First-principles data

formula; symmetry; system; experiment; functional; result
NbMoCo; Fddd; -; -; DFT (r2SCAN); "ε2^inter(0.5 eV) 120; ε2^inter(0.75 eV) 74; ε2^inter(1 eV) 63; ε2^inter(1.25 eV) 49; ε2^inter(1.5 eV) 40; ε2^inter(2 eV) 34"
TiTaB4; I-4m2; -; -; DFT (r2SCAN); "average Ti Bader charge 1.52 e; average Ta Bader charge 1.58 e; average B Bader charge -0.78 e"
PdGeF6; R-3; -; -; DFT (r2SCAN); "antiferromagnetic transition temperature 8.2 K; magnetic ordering temperature in the mean-field approximation 11 K; paramagnetic Curie–Weiss temperature -9.2 K; spin-wave bandwidth 3.1 meV; spin-wave velocity along the fastest direction 1.8 km/s; slowest magnon speed 0.88 km/s"
LaCuAs2; P4/nmm; -; -; DFT (r2SCAN); "unscreened Drude plasma energy 5.03 eV; minimum unscreened plasma energy over polarizations 0.84 eV; lowest plasmon energy 15.10 eV; opaque-surface solar absorptance α_sol 48 %; luminous transmittance T_lum for a 10 nm thin film 37 %; spectral width of the hyperbolic regime 1.14 eV"
KSb2; C2/m; -; -; r²SCAN+rVV10; "second-order elastic constant C44 5.8 GPa; second-order elastic constant C55 7.5 GPa; second-order elastic constant C66 26.2 GPa; second-order elastic constant C15 0.6 GPa; second-order elastic constant C25 0.3 GPa; second-order elastic constant C35 0.0 GPa"
(I2)(AsF6); C2/m; -; -; r²SCAN+rVV10 shifted to the HSE06 gap; "refractive index n (λ → ∞) 2.00; optical permittivity ε_opt 4.01; index of refraction at 589 nm 2.38; Δn (long-wavelength limit) 0.716; birefringence at 589 nm 1.454; lowest photon energy with direct absorption coefficient α_dir ≥ 1 μm⁻¹ 1.62 eV"
CaCuAgSn2; I-4m2; -; -; DFT (r2SCAN); calculated band gap 0.0 eV
KLa(CO3)2; C2/c; -; -; DFT (r2SCAN); "average K Bader charge 0.89 e; average La Bader charge 2.31 e; average C Bader charge 2.36 e; average O Bader charge -1.32 e"
Ti3NiIr2Zn2Al; Amm2; Mössbauer hyperfine parameters of 193Ir; -; DFT (r2SCAN); Ir isomer shift relative to Ir metal 1.59 mm/s
Mg3IrAg; Cmcm; -; -; DFT (r2SCAN); "ε2^inter(3 eV) 12; ε2^inter(5 eV) 3.3"
Ti2FeIn; P4/mmm; -; -; DFT (r2SCAN); average interband ε₂ between 800 and 2500 nm 30
Hf2CuB2; Cmmm; -; -; DFT (r2SCAN); average volume per atom 13 Å3/atom
Dy5CoSb2; Pnma; -; -; r²SCAN+rVV10; "maximum atomic-sphere spin moment excluding 4f moments 0.69 μB; energy of the lowest competing magnetic order relative to the lowest altermagnetic order -7.3 meV per magnetic atom"
La8In3; C2/m; -; -; DFT (r2SCAN); average volume per atom 33 Å3/atom
Rb2KGaCl6; P-3m1; -; -; r²SCAN+rVV10; ΔEf -1.9 eV atom⁻¹
RbPb2BiCl8; P2/m; -; -; r²SCAN+rVV10; "Rb-site Vzz 2.70 ×10²¹ V/m²; (Vxx − Vyy)/Vzz at the Rb site 0.22; Rb NQCC (absolute value) 8.72 MHz; highest NQR transition frequency for Rb 4.39 MHz; Pb-site Vzz 11.2 ×10²¹ V/m²; (Vxx − Vyy)/Vzz at the Pb site 0.85"
Sc4Bi3Te; Cmmm; -; -; r²SCAN+rVV10; ΔEf -1.0 eV atom⁻¹
Nb2PtSn; P4/mmm; -; -; DFT (r2SCAN); calculated band gap including spin-orbit coupling 0.00 eV
Ba3InSe4Br; I4/mcm; -; -; r²SCAN+rVV10; "shear modulus 21.8 GPa; tensile modulus 54.9 GPa; lateral contraction ratio ν 0.26; ρ 5.45 g/cc; bulk modulus (K) 37.3 GPa; elastic anisotropy index Aᵁ 0.12"
RbTiO(PO4); Pna2_1; -; optical gap 3.35 eV (along b, polarized transmission); hybrid DFT (HSE06); calculated band gap 4.8 eV
Na2MoO2F4·H2O; P2_12_12_1; -; -; r²SCAN with spin–orbit coupling; "spin splitting ΔEVB 0.00 meV; spin splitting ΔCB 0.00 meV"
TiW2; P-3m1; -; -; DFT (r2SCAN); compression modulus 239 GPa
Ba2Sb2As; Immm; -; -; r²SCAN+rVV10; "spectral position of the reflectivity minimum 480 nm; minimum reflectance of the dip 45 %"
Cu3SbF12; Im-3m; -; -; DFT (r2SCAN); "mean Cu Bader volume 8.0 Å3; mean Sb Bader volume 8.0 Å3; mean F Bader volume 15.1 Å3"